PBE0@PBE predicts that nitrogen replacing oxygen (N_O) (site 2 of 6) in Mg1 O2 Zn1 [Pm] (1 in 16) has a calculated largest spacing between adjacent energy levels near the Fermi level of 2.739 eV, a calculated energy gap between occupied and unoccupied states of 2.739 eV, a M_tot per cell of 1 μ_B and a maximum spin magnetic moment on a single atom of 0.244 μ_B. Experiment gives Mg0.5Zn0.5O (alloy) a band gap of 4.5 eV (film, metastable solid solution).
HISS predicts that a neutral missing chlorine atom (v_Cl) (site 1 of 2) in Br1 Cl2 H1 Rb4 [P2/m] (32-atom cell) has a calculated largest spacing between adjacent energy levels near the Fermi level of 2.853 eV, a calculated energy gap between occupied and unoccupied states of 0.951 eV, a M_tot per cell of 1 μ_B and a maximum spin magnetic moment on a single atom of 0.023 μ_B.
DD-RSH-CAM predicts that a neutral missing selenium atom (v_Se) in Se1 Te1 Tl1 Y1 [P-6m2] (32-atom cell) (remark: doubtful) has a calculated largest spacing between adjacent energy levels near the Fermi level of 0.776 eV.
HSE gives a neutral missing oxygen atom (v_O) (site 2 of 2) in Al1 Nb1 O6 Sr2 [I4/m] (40-atom cell) a calculated largest spacing between adjacent energy levels near the Fermi level of 3.262 eV and a calculated energy gap between occupied and unoccupied states of 1.191 eV.
GGA-PBEsol gives strontium replacing manganese (Sr_Mn) in cubic perovskite CsMnCl3 (1 in 8) a calculated largest spacing between adjacent energy levels near the Fermi level of 2.069 eV and a calculated energy gap between occupied and unoccupied states of 2.069 eV.
GGA-PBEsol gives chromium replacing tantalum (Cr_Ta) in perovskite KTaO3 (25% Cr) (remark: doubtful) a calculated largest spacing between adjacent energy levels near the Fermi level of 0.923 eV. Experimentally, KTaO3 (Pm-3m) has a band gap of 3.5 eV (n-type).
HSE predicts that K1 Na1 Nb1 O5 Sm1 [P4/nmm] (remark: doubtful) has a calculated largest spacing between adjacent energy levels near the Fermi level of 2.686 eV.
HSE predicts that C substituting for O (6-fold site) in Ba3SrNb2O9 [P-3m1] (1 in 18) has a calculated largest spacing between adjacent energy levels near the Fermi level of 1.488 eV, a calculated energy gap between occupied and unoccupied states of 1.488 eV, a M_tot per cell of 2 μ_B and a maximum spin magnetic moment on a single atom of 1.120 μ_B.
HSE gives a neutral Te-on-Pb antisite in Pb2CdSeTe2 [P-3m1] (24-atom cell) a calculated largest spacing between adjacent energy levels near the Fermi level of 0.628 eV and a calculated energy gap between occupied and unoccupied states of 0.628 eV.
r²SCAN+rVV10 predicts that C2 Ca1 N2 S2 [P-1] has a calculated largest spacing between adjacent energy levels near the Fermi level of 3.790 eV and a calculated energy gap between occupied and unoccupied states of 3.790 eV.
B3PW91 gives Cl3 La4 N1 S3 [P6_3mc] a calculated largest spacing between adjacent energy levels near the Fermi level of 4.449 eV and a calculated energy gap between occupied and unoccupied states of 4.449 eV.
HSE gives Ba1 P10 Si7 [P1] a calculated largest spacing between adjacent energy levels near the Fermi level of 1.407 eV and a calculated energy gap between occupied and unoccupied states of 1.407 eV.
r²SCANh predicts that Ag3 S2 Sb1 Se2 [C2] (remark: doubtful) has a calculated largest spacing between adjacent energy levels near the Fermi level of 0.821 eV.
r²SCAN+D3(BJ) predicts that a neutral missing sulfur atom (v_S) in Br1 Lu1 S1 [Pmmn] (24-atom cell) has a calculated largest spacing between adjacent energy levels near the Fermi level of 2.290 eV and a calculated energy gap between occupied and unoccupied states of 0.891 eV.
GGA-PBEsol gives Ti substituting for W in hexagonal WO3 [P6/mmm] (16.7% Ti) (remark: doubtful: the moment doesn't fit the electron count, so bands are partly filled on this k-mesh) a calculated largest spacing between adjacent energy levels near the Fermi level of 0.476 eV and a calculated energy gap between occupied and unoccupied states of 0.000 eV. Experimentally, WO3 (P6/mmm) has a band gap of 2.81 eV (nanostructure, UV-vis diffuse reflectance).
HISS gives barium replacing scandium (Ba_Sc) in orthorhombic perovskite ScAlO3 (1 in 8) a calculated largest spacing between adjacent energy levels near the Fermi level of 5.744 eV, a calculated energy gap between occupied and unoccupied states of 0.769 eV, a M_tot per cell of 1 μ_B and a maximum spin magnetic moment on a single atom of 0.319 μ_B.
r²SCAN0 predicts that KNaPtTe2 [Cmc21] has a calculated largest spacing between adjacent energy levels near the Fermi level of 2.501 eV and a calculated energy gap between occupied and unoccupied states of 2.501 eV.
HSE predicts that Cu3 Se2 Te2 V1 [Cmm2] has a calculated largest spacing between adjacent energy levels near the Fermi level of 1.253 eV and a calculated energy gap between occupied and unoccupied states of 1.253 eV.
HSE predicts that manganese replacing silver (Mn_Ag) (2-fold site) in Ag1 S2 Sb1 [P-1] (1 in 8) has a calculated largest spacing between adjacent energy levels near the Fermi level of 1.196 eV, a calculated energy gap between occupied and unoccupied states of 1.196 eV, a M_tot per cell of 4 μ_B and a maximum spin magnetic moment on a single atom of 4.410 μ_B. Measurements on undoped Ag1 S2 Sb1 (miargyrite, monoclinic, Cc) find a band gap of 1.72 eV (powder, diffuse reflectance spectroscopy).
HSE gives Cd6SSeTe4 [P3m1] a calculated largest spacing between adjacent energy levels near the Fermi level of 1.078 eV and a calculated energy gap between occupied and unoccupied states of 1.078 eV.
GGA-PBEsol predicts that GeSi5 [P-6m2] has a calculated largest spacing between adjacent energy levels near the Fermi level of 0.262 eV and a calculated energy gap between occupied and unoccupied states of 0.262 eV.
HSE gives Cu substituting for Ca in Ca2SnO4 [Pbam] (1 in 8) a calculated largest spacing between adjacent energy levels near the Fermi level of 3.812 eV, a calculated energy gap between occupied and unoccupied states of 3.812 eV, a M_tot per cell of 1 μ_B and a maximum spin magnetic moment on a single atom of 0.744 μ_B. In the lab, undoped Ca2SnO4 (Pbam) shows a band gap of 5.05 eV.
HSE gives the neutral copper interstitial (Cu_i) in Cl6 Ir1 K1 Ni1 [P312] (27-atom cell) a calculated largest spacing between adjacent energy levels near the Fermi level of 0.746 eV, a calculated energy gap between occupied and unoccupied states of 0.359 eV, a M_tot per cell of 5 μ_B and a maximum spin magnetic moment on a single atom of 1.651 μ_B.
r²SCAN+D3(BJ) predicts that Ga2 In6 Se5 Te3 [P3m1] has a calculated largest spacing between adjacent energy levels near the Fermi level of 0.516 eV and a calculated energy gap between occupied and unoccupied states of 0.516 eV.